Computed values

When TaIrCo4 [F-43m] is calculated with r2SCAN, the density of electronic states g(E) within roughly 0.2 eV on either side of the Fermi level is 0.932 states/eV per atom, the spin polarisation in the vicinity of the Fermi level is -57.91 % and the maximum atom-resolved spin moment is 1.928 μB.

When Y₄SeS₂ [R3̄m] is calculated with rev-vdW-DF2, the density of electronic states g(E) within roughly 0.2 eV on either side of the Fermi level is 0.536 states/eV per atom.

When Fr₂CuBr₅ [P4/mmm] is calculated with r2SCAN, the density of electronic states g(E) within roughly 0.2 eV on either side of the Fermi level is 0.568 states/eV per atom.

We ran HSEsol on BaZn2Si [P63/mmc] and found that its density of electronic states g(E) within roughly 0.2 eV on either side of the Fermi level is 0.351 states/eV per atom and its relative energy vs. the R3m polymorph is 21.17 meV per atom.

We ran PBEsol on La₂NiZn₃ [Pmm2] and found that its density of electronic states g(E) within roughly 0.2 eV on either side of the Fermi level is 0.824 states/eV per atom.

We ran optB88-vdW on Ti5Al2C3 [R-3m] (-1% biaxial strain in the (11-20) plane) and found that its density of electronic states g(E) within roughly 0.2 eV on either side of the Fermi level is 0.337 states/eV per atom.

When tungsten trioxide [P6/mmm] (on the lattice of UO3) is calculated with r2SCAN+rVV10, the density of electronic states g(E) within roughly 0.2 eV on either side of the Fermi level is 0.129 states/eV per atom.

We ran r2SCAN on Ti2Co7 [C2/m] (remark: doubtful) and found that its density of electronic states g(E) within roughly 0.2 eV on either side of the Fermi level is 0.888 states/eV per atom, its spin polarisation in the vicinity of the Fermi level is -47.01 % and its maximum atom-resolved spin moment is 1.821 μB.

We ran r2SCAN on In₂BSbAs₂ [Imm2] (+1% uniaxial strain along [100]) and found that its density of electronic states g(E) within roughly 0.2 eV on either side of the Fermi level is 0.104 states/eV per atom, its energy relative to the unstrained structure is 0.531 meV per atom and its σ (uniaxial, tension positive) is 0.770 GPa.

When Co2Ag2Ru [I4mm] is calculated with PBEsol, the density of electronic states g(E) within roughly 0.2 eV on either side of the Fermi level is 1.176 states/eV per atom, the spin polarisation in the vicinity of the Fermi level is -40.61 % and the maximum atom-resolved spin moment is 1.696 μB.

We ran PBEsol on VRhAu [I4mm] and found that its density of electronic states g(E) within roughly 0.2 eV on either side of the Fermi level is 0.941 states/eV per atom and its mean Fermi velocity ⟨vF⟩ is 2.207 10⁵ m/s.

We ran GFN1-xTB (tight binding) on TiMo₂Se₆ [P3m1] (+5.4% shear strain between [1-100] and [11-20]) and found that its density of electronic states g(E) within roughly 0.2 eV on either side of the Fermi level is 0.535 states/eV per atom, its energy relative to the unstrained structure is 6.630 meV per atom and its shear stress τ is 2.077 GPa.

We ran BLYP on W₂Nb [Cmcm] and found that its density of electronic states g(E) within roughly 0.2 eV on either side of the Fermi level is 0.431 states/eV per atom.

When HfPd3 [Pm-3m] is calculated with r2SCAN+SOC, the density of electronic states g(E) within roughly 0.2 eV on either side of the Fermi level is 0.199 states/eV per atom.

We ran MS1 on TiIr₂Ga [I4/mmm] and found that its density of electronic states g(E) within roughly 0.2 eV on either side of the Fermi level is 0.240 states/eV per atom and its mean Fermi velocity ⟨vF⟩ is 7.587 10⁵ m/s.

We ran optPBE-vdW on U₂Pt₂Sn [P4/mbm] (+4.5% shear strain between [100] and [001]) and found that its density of electronic states g(E) within roughly 0.2 eV on either side of the Fermi level is 2.339 states/eV per atom, its spin polarisation in the vicinity of the Fermi level is 71.31 % and its maximum atom-resolved spin moment is 1.840 μB.

When VRuIrSi₃ [Pmm2] is calculated with rev-vdW-DF2, the density of electronic states g(E) within roughly 0.2 eV on either side of the Fermi level is 0.620 states/eV per atom.

When ScTiPd₆ [P4/mmm] (+2% biaxial strain in the (001) plane) is calculated with vdW-DF2 (remark: doubtful), the density of electronic states g(E) within roughly 0.2 eV on either side of the Fermi level is 0.393 states/eV per atom.

When C54 TiGe2 [Fddd] is calculated with r2SCAN-L, the density of electronic states g(E) within roughly 0.2 eV on either side of the Fermi level is 0.360 states/eV per atom.

We ran PBEsol on LaMnSb₂ [P4/nmm] (on the lattice of YMnSb2) and found that its density of electronic states g(E) within roughly 0.2 eV on either side of the Fermi level is 0.985 states/eV per atom and its maximum atom-resolved spin moment is 2.968 μB.

When Y₂Pt₃Pd₃ [Pmmm] (on the lattice of Sc2Pt3Pd3) is calculated with WC, the density of electronic states g(E) within roughly 0.2 eV on either side of the Fermi level is 0.685 states/eV per atom.

When TiAsTe₄ [P2/m] is calculated with HSE06+D3(BJ), the density of electronic states g(E) within roughly 0.2 eV on either side of the Fermi level is 0.330 states/eV per atom.

We ran MS0 on TiPSe [Immm] and found that its density of electronic states g(E) within roughly 0.2 eV on either side of the Fermi level is 0.133 states/eV per atom.

We ran r2SCAN on Ti₅Mo₃ [P4/mmm] (-0.75% uniaxial strain along [001]) and found that its density of electronic states g(E) within roughly 0.2 eV on either side of the Fermi level is 1.499 states/eV per atom, its energy relative to the unstrained structure is 0.197 meV per atom and its σ (uniaxial, tension positive) is -0.731 GPa.

When AuSi [P6₃/mmc] is calculated with HSE06, the density of electronic states g(E) within roughly 0.2 eV on either side of the Fermi level is 0.306 states/eV per atom, the mean Fermi velocity ⟨vF⟩ is 10.56 10⁵ m/s, the Hill-averaged shear modulus GH is 19.56 GPa, the VRH-averaged elastic modulus E is 55.49 GPa, the single-crystal elastic constant C11 is 141.9 GPa and the single-crystal elastic constant C12 is 111.8 GPa.

We ran r2SCAN on Ag₂SnSbSe₄ [P2/m] (-1.2% biaxial strain in the (001) plane) and found that its density of electronic states g(E) within roughly 0.2 eV on either side of the Fermi level is 0.202 states/eV per atom, its energy relative to the unstrained structure is 1.827 meV per atom and its mean biaxial stress (tension positive) is -1.061 GPa.

When TiAu2 [I4/mmm] is calculated with r2SCAN, the density of electronic states g(E) within roughly 0.2 eV on either side of the Fermi level is 0.454 states/eV per atom, the mean Fermi velocity ⟨vF⟩ is 3.374 10⁵ m/s, the spin polarisation in the vicinity of the Fermi level is 44.92 % and the maximum atom-resolved spin moment is 0.410 μB.

We ran OFR2 on TaIr2 [Fd-3m] and found that its density of electronic states g(E) within roughly 0.2 eV on either side of the Fermi level is 1.200 states/eV per atom.

We ran PBEsol on Ir₂Cu [P2/m] (on the lattice of Co2Cu) and found that its density of electronic states g(E) within roughly 0.2 eV on either side of the Fermi level is 0.846 states/eV per atom.

We ran r2SCAN-L on hexagonal hafnium diboride (+2% uniaxial strain along [1-100]) and found that its density of electronic states g(E) within roughly 0.2 eV on either side of the Fermi level is 0.107 states/eV per atom, its energy relative to the unstrained structure is 6.568 meV per atom and its σ (uniaxial, tension positive) is 10.75 GPa.

When Co₄Sn [R3̄m] is calculated with r2SCAN, the density of electronic states g(E) within roughly 0.2 eV on either side of the Fermi level is 0.910 states/eV per atom, the spin polarisation in the vicinity of the Fermi level is -68.21 %, the single-crystal elastic constant C11 is 147.8 GPa, the single-crystal elastic constant C12 is 153.9 GPa, the single-crystal elastic constant C13 is 98.63 GPa and the single-crystal elastic constant C33 is 235.2 GPa.

We ran HISS on MnGa₄ [Im3̄m] (+1.5% shear strain between [110] and [001]) (remark: not the ground state) and found that its density of electronic states g(E) within roughly 0.2 eV on either side of the Fermi level is 0.332 states/eV per atom, its spin polarisation in the vicinity of the Fermi level is 21.54 % and its maximum atom-resolved spin moment is 3.142 μB. As measured, unstrained MnGa4 (cubic PtHg4 type, Im-3m) has an ordered moment of 0.8 μB (for Mn, 1.5 K, neutron powder diffraction).